monoclinic Mo₅Cr (C2/m), +1% axial strain in the [010] direction by DFT-PBEsol => D(E) averaged from about 0.2 eV below to about 0.2 eV above E_F 0.658 states/eV per atom, ΔE vs. the undeformed cell 1.813 meV atom⁻¹, applied uniaxial stress (σ > 0 for tension) 3.945 GPa
rhombohedral Ni₃In₂Sn₃ (R3̄m) by HISS => frequency of the lowest Γ-point optical mode (negative values denote imaginary frequencies) -96.35 cm⁻¹
orthorhombic Hf₂ZrVN₄ (Pmmm) by PET-OMat-S (machine-learned potential) (remark: without LO-TO splitting) => maximum zone-center phonon frequency (no LO-TO splitting) 560 cm⁻¹
cubic KCdF3 (Pm-3m), on the lattice of RbCdF3 by evGW0@r2SCAN => strong-absorption onset (α = 10 μm⁻¹) 8.799 eV, optical reflectance for 589 nm light 2.573 %, refractive index at 589 nm 1.382, 589 nm extinction coefficient 0.000, refractive index at 193 nm 1.456, 193 nm extinction coefficient 0.000; vs experiment: unstrained KCdF3 (Pnma): refractive index = 1.46 (at 589 nm)
Zn4S3Se (P-4m2) by MACE-MPA-0 (machine-learned potential) => bulk modulus B 66 GPa
CrPt2In (P4/mmm), +1.2% biaxial strain in the (001) plane by DFT-r2SCAN => strain along the (001) plane normal -1.513 %
tetragonal La₂FeIr₄Sn₃ (P4̄m2) by PET-OMat-S (machine-learned potential) => frequency of the lowest Γ-point optical mode (negative values denote imaginary frequencies) 35.48 cm⁻¹
orthorhombic LaScNb₂Si₂ (Ima2) by SevenNet-0 (machine-learned potential) (remark: doubtful: it relaxed to a cell whose proportions differ from the given one's by over 8%) => frequency of the lowest Γ-point optical mode (negative values denote imaginary frequencies) 57.99 cm⁻¹
hexagonal HBr (hydrogen bromide) (P6₃/mmc) by DFT (LDA) => atomic volume 16.5 A^3/atom; vs experiment: HBr (Cmc21): volume = 23.36 Å³/atom (diffraction)
GeF4 (C2/c) by rVV10 => conduction-band effective mass 0.71 m0
cubic TiMn₂Ga (Fm3̄m) by DFT-PBEsol (remark: doubtful) => c12 141.4 GPa, c44 103.1 GPa, maximum local spin moment 1.758 μB, Poisson's ratio from the Hill-averaged bulk and shear moduli 0.301, longitudinal wave speed c_L in a polycrystal 6.247 km s⁻¹, transverse acoustic velocity v_T in polycrystalline form 3.333 km s⁻¹
tetragonal Sr₂InBi₅ (I4/mmm), Fmmm input geometry by DFT-HSE06 => E_f -0.46 eV atom⁻¹
LaSc5SiSe3S2 (Cm) by PET-OMat-S (machine-learned potential) (remark: without LO-TO splitting) => maximum zone-center phonon frequency (no LO-TO splitting) 365 cm⁻¹
orthorhombic Cu₂CdSiS₂Se₂ (Fmm2) by DFT-r2SCAN => G_H 28.14 GPa, Young's modulus (Voigt–Reuss–Hill average) 74.87 GPa, Poisson's ratio from the Hill-averaged bulk and shear moduli 0.330, longitudinal wave speed c_L in a polycrystal 4.755 km s⁻¹, transverse acoustic velocity v_T in polycrystalline form 2.394 km s⁻¹
trigonal Nb₃MoN₂ (P3m1) by DFT-HSE06 => bulk modulus B 267 GPa
rhombohedral Lu₂C (R3̄m), lattice parameters set to Y₂C values by CHGNet 0.3.0 (machine-learned potential) => bulk modulus B 25 GPa
rhombohedral MnTi₃O₈ (R3̄m) by PBEsol+DMFT => maximum dynamically screened moment of a d shell in the paramagnetic state 2.984 μB, instantaneous d-shell moment (maximum over sites) 3.188 μB
AlSbSiS (P3m1) by DFT (LDA) => atomic volume 24.4 A^3/atom
CdHgZn2Te4 (Pmm2), Pm order with 62% unlike pairs by DFT-HSE06 => theoretical bandgap energy 1.29 eV
monoclinic Ag₂ZnSiO₄ (C2/m) by MACE-MPA-0 (machine-learned potential) => G_H 48.46 GPa, Young's modulus (Voigt–Reuss–Hill average) 129.9 GPa, Poisson's ratio from the Hill-averaged bulk and shear moduli 0.340, longitudinal wave speed c_L in a polycrystal 5.552 km s⁻¹, transverse acoustic velocity v_T in polycrystalline form 2.735 km s⁻¹, elastic Debye temperature θ_D 399.8 K
CoGeF4 (C2/c) by DFT-HSE06 (remark: doubtful: it includes the strain energy of another functional's geometry) => E_f -2.22 eV atom⁻¹
tetragonal TaAlGe (I4mm) by PBEsol+SOC => atomic volume 16.0 A^3/atom
Ca2N2Br (C2/c), -1% biaxial strain in the (010) plane by DFT-r2SCAN => a 14.27 Å, unit-cell edge length b 3.974 Å, c-axis length 6.475 Å, mass density 3.487 g/cm^3, average nearest-neighbor distance ⟨d_NN⟩ 2.026 Å, shortest bond length from Ca to its first coordination sphere 2.234 Å
cubic WRuCo₄ (F4̄3m) by rMS-RPBEl => net spin moment 1.12 μB per atom